Calculated properties

Crystal & Space group & Case & Functional & Remark & Result & experiment \\
\hline
VSb$_2$ & I4/mcm & (110) plane strained biaxially by -3%, remaining dimensions unchanged & DFT (PBEsol) & - & wavenumber of the lowest-lying optical phonon at the Brillouin zone centre (negative if imaginary) 116.8 1/cm & - \\
InZr$_3$ & I4/mmm & - & DFT (PBEsol) & - & wavenumber of the lowest-lying optical phonon at the Brillouin zone centre (negative if imaginary) 127.5 1/cm; phonon contribution to the basal-plane electrical resistivity at 300 K 37.65 uOhm cm; phonon resistivity ρ$_{ph}$ parallel to c at T = 300 K 88.66 uOhm cm; total EPC strength λ 0.594; electron mean free path at 300 K 2.985 nm & - \\
MgTaRuIr & F-43m & - & r2SCAN meta-GGA & - & Voigt–Reuss–Hill shear modulus 131.4 GPa; E$_{VRH}$ 332.1 GPa; elastic stiffness constant C$_{11}$ 407.7 GPa; elastic stiffness constant C$_{12}$ 147.3 GPa; elastic stiffness constant C$_{44}$ 132.2 GPa; ν$_H$ 0.264 & - \\
In$_5$GaP$_6$ & C222 & - & PET-MAD-S 1.6 (machine-learned potential) & - & Debye temperature Θ$_D$ from the average sound velocity 306.0 K & - \\
K$_2$Na$_4$BiAs & Pmm2 & - & PET-MAD-S 1.6 (machine-learned potential) & - & volume per atom 32.2 Å³ per atom & - \\
BeZn$_3$SeTe$_3$ & Amm2 & - & PET-MAD-S 1.6 (machine-learned potential) & - & Voigt–Reuss–Hill shear modulus 27.98 GPa; E$_{VRH}$ 71.26 GPa; ν$_H$ 0.273; polycrystalline longitudinal elastic wave velocity v$_l$ 4.068 km/s; transverse sound velocity v$_t$ of the polycrystalline aggregate 2.272 km/s; Debye temperature Θ$_D$ from the average sound velocity 255.7 K & - \\
WNi3In2 & P4/mmm & - & HSEsol & - & calculated band gap 0.00 eV & - \\
LaRuCoB2 & I-4m2 & - & mBEEF & - & calculated band gap 0.00 eV & - \\
Sn$_4$S$_3$Se & C2/m & - & HSE06 hybrid DFT & - & enthalpy of formation -0.35 eV atom⁻¹ & - \\
Na$_2$Cu$_2$SnTe$_4$ & C2/m & - & r2SCAN meta-GGA & - & wavenumber of the lowest-lying optical phonon at the Brillouin zone centre (negative if imaginary) 32.91 1/cm & - \\
tetragonal rutile SnO$_2$ & - & - & DFT (PBEsol) & - & wavenumber of the lowest-lying optical phonon at the Brillouin zone centre (negative if imaginary) 103.6 1/cm; average κ$_L$ at 300 K 36.17 W m-1 K-1; 300 K lattice thermal conductivity (LTC) transverse to the c axis 30.03 W m-1 K-1; κ$_{ph}$ ∥ c at 300 K 48.45 W m-1 K-1; average lattice thermal conductivity of the isotopically pure crystal at 300 K 38.08 W m-1 K-1 & thermal conductivity = 30.4 W/(m K) (328 K), thermal conductivity = 55 W/(m K) (rutile, in the basal plane), thermal conductivity = 98 W/(m K) (along c, 300 K) \\
BSe & R-3m & (0001) biaxial strain, ε = +2% & r2SCAN+D3(BJ) & doubtful: two programs disagree under rev-vdW-DF2 & lattice constant c 21.06 Å; strain component in the direction normal to (0001) -0.497 % & - \\
CsMgAgS$_2$ & Cmme & - & optPBE-vdW & - & calculated E$_g$^dir 2.443 eV & - \\
BaMgAg & I4/mmm & - & r2SCAN meta-GGA & - & unit-cell edge length a 4.739 Å; lattice constant c 17.05 Å; crystal density 4.675 g/cm^3; mean distance to the closest neighbouring atom 3.118 Å & - \\
FeRh$_3$Al$_2$ & P4/mmm & - & SevenNet-l3i5 (machine-learned potential) & - & Voigt–Reuss–Hill shear modulus 44.05 GPa; E$_{VRH}$ 118.6 GPa; elastic stiffness constant C$_{11}$ 201.2 GPa; elastic stiffness constant C$_{12}$ 154.2 GPa; elastic stiffness constant C$_{13}$ 107.6 GPa; elastic stiffness constant C$_{33}$ 118.0 GPa & - \\
CoPt$_7$Ge$_2$ & Cm & - & SevenNet-0 (machine-learned potential) & - & volume per atom 16.2 Å³ per atom & - \\